We ran DFT (r2SCAN) on LaRhSi3 (space group I4mm) ([100], [001] shear strain component = +2.4%) and found that its density of states N(E) averaged over approximately EF ± 0.2 eV is 0.335 states/eV per atom, its energy difference ΔE with respect to the unstrained lattice is 2.275 meV/atom and its shear stress τ is 1.703 GPa.

When Ti2CoNiSi2 (space group Amm2) ((010)-plane biaxial strain: +3%, cell clamped out of plane) is calculated with MACE-MPA-0 (machine-learned potential), the energy difference ΔE with respect to the unstrained lattice is 27.56 meV/atom and the ⟨σ∥⟩ (tension positive) is 10.49 GPa.

We ran GFN1-xTB (tight binding) on Bi3SbTe6 (space group Pm) (under biaxial strain of -1.5% in the (001) plane) and found that its average volume per atom is 29.9 Å³/atom.

We ran GFN1-xTB (tight binding) on Pt (space group Fm-3m) and found that its elastic constant C11 is 198.2 GPa, its elastic constant C12 is 189.5 GPa and its elastic constant C44 is -20.37 GPa. Experiment gives Pt (Fm-3m) a C11 of 347 GPa (fcc), a C12 of 251 GPa (fcc) and a C44 of 76.5 GPa (fcc).

When WSSe (space group P-6m2) (under biaxial strain of +1.6% in the (0001) plane) is calculated with PBE+D3(BJ), the energy difference ΔE with respect to the unstrained lattice is 7.341 meV/atom and the ⟨σ∥⟩ (tension positive) is 3.993 GPa.

We ran PBE+D3 on CsPbI3 (space group Pm-3m) (lattice parameters set to CsPbBr3 values) and found that its calculated minimum direct band gap is 0.436 eV.

When LuFe4Al8 (space group I4/mmm) (at 4 GPa) is calculated with TPSS, the net spin moment is 0.38 μB/atom.

When ordered CrZr0.5Ti0.5N2 (space group Pmm2) (+0.5% axial strain in the [010] direction) is calculated with DFT (PBEsol), the average volume per atom is 9.6 Å³/atom.

We ran GW (G₀W₀@PBE) on MgO (space group F-43m) and found that its calculated minimum direct band gap is 5.758 eV. Experimentally, MgO (Fm-3m) has a band gap of 7.77 eV.

When PbIn4Te7 (space group P-3m1) is calculated with PBE+D3(BJ), the density of states N(E) averaged over approximately EF ± 0.4 eV is 0.332 states/eV per atom.

We ran DFT (PBEsol) on YAlO3 (space group Pnma) and found that its ΔEf is -3.42 eV atom⁻¹. In the lab, it shows a formation enthalpy of -1813.4 kJ/mol (perovskite, 298 K).

We ran DFT (PBE) on YNi9Ga4 (space group I4/mcm) and found that its net spin moment is 0.00 μB/atom.

We ran DFT (PBE) on B1 AlN (under biaxial strain of -3% in the (110) plane) (remark: without LO-TO splitting) and found that its maximum zone-center phonon frequency (no LO-TO splitting) is 565 cm^-1. In the lab, AlN (F-43m) shows a highest zone-centre phonon of 646 cm⁻¹ (film, infrared spectroscopic ellipsometry).

We ran MEAM (force field) on Mn2Fe2CoNi3 (space group P4mm) and found that its average volume per atom is 11.5 Å³/atom.

When L21 ZnCo2Ge (lattice parameters set to FeCo2Ge values) is calculated with RPBE (remark: doubtful), the spin polarization around the Fermi energy is 44.48 %.

When InAl3P2As2 (space group Pmm2) is calculated with DFT (PBE), the average volume per atom is 23.5 Å³/atom.

We ran DFT (PBE) on ordered Na1.5Li1.5As (space group P3m1) (remark: without LO-TO splitting) and found that its maximum zone-center phonon frequency (no LO-TO splitting) is 330 cm^-1.

When Hf2Zr2NbN5 (space group I4/mmm) (under biaxial strain of +2% in the (110) plane) is calculated with DFT (PBE), the lattice parameter along the a axis is 3.223 Å, the cell length c is 23.25 Å, the crystallographic density Dx is 9.664 g/cm3, the average nearest-neighbor distance ⟨dNN⟩ is 2.242 Å, the minimum first-shell coordination distance d_min of N is 2.222 Å and the longest N bond length in the first coordination shell is 2.394 Å.

When Mg3CuO4 (space group Pm-3m) (under biaxial strain of +1% in the (001) plane) is calculated with PET-OMat-S (machine-learned potential), the average volume per atom is 9.7 Å³/atom.

We ran DFT (r2SCAN) on Pt2Ge3 (space group Pnma) (+0.8% uniaxial strain along [001]) and found that its average volume per atom is 17.6 Å³/atom.

We ran PBE+D3(BJ) on VSn3S8 (space group P2/m) (-0.75% uniaxial strain along [100]) and found that its calculated electronic band gap is 0.00 eV.

We ran PET-OMat-S (machine-learned potential) on hexagonal close-packed Y ((0001)-plane biaxial strain: +2.4%, cell clamped out of plane) (remark: without LO-TO splitting) and found that its maximum zone-center phonon frequency (no LO-TO splitting) is 145 cm^-1.

When TlGaSeTe (space group Pm) is calculated with DFT (PBEsol) (remark: doubtful: the gap is so narrow that the bands may be inverted), the directionally averaged hole effective mass (harmonic mean) is 0.440 m0.

We ran DFT (PBE) on A15 Nb3Al and found that its average volume per atom is 17.5 Å³/atom.

We ran rigid-ion Morse (force field) on ordered Sn0.5Si0.5O2 (space group I4_1md) (+0.5% axial strain in the [001] direction) and found that its average volume per atom is 10.2 Å³/atom.

When ordered YGa0.5Al1.5N3 (space group P3m1) (lattice parameters set to Sc2GaAl3N6 values) is calculated with HSE03, the calculated electronic band gap is 1.05 eV.

We ran EAM (force field) on Fe3PtNi2 (space group C2/m) (under biaxial strain of +3% in the (001) plane) and found that its energy difference ΔE with respect to the unstrained lattice is 0.185 meV/atom and its ⟨σ∥⟩ (tension positive) is -2.481 GPa.

When CuCl (space group Fm-3m) is calculated with hybrid DFT (HSE06), the calculated minimum direct band gap is 4.210 eV. In experiments on CuCl (F-43m), the band gap is 3.4 eV (4 K).

When Ta7WC6Si2 (space group Cm) (+1.6% uniaxial strain along [001]) is calculated with DFT (PBE), the average volume per atom is 12.8 Å³/atom.

When ordered Ge0.75Si0.25O2 (space group R-3) (under biaxial strain of -2% in the (10-10) plane) is calculated with HSE06@PBE, the calculated electronic band gap is 3.86 eV.

When VN (space group Fm-3m) is calculated with GFN1-xTB (tight binding) (remark: without LO-TO splitting), the maximum zone-center phonon frequency (no LO-TO splitting) is 350 cm^-1.

We ran DFT (PBE) on VMnSi3 (space group Cmcm) and found that its net spin moment is 0.45 μB/atom.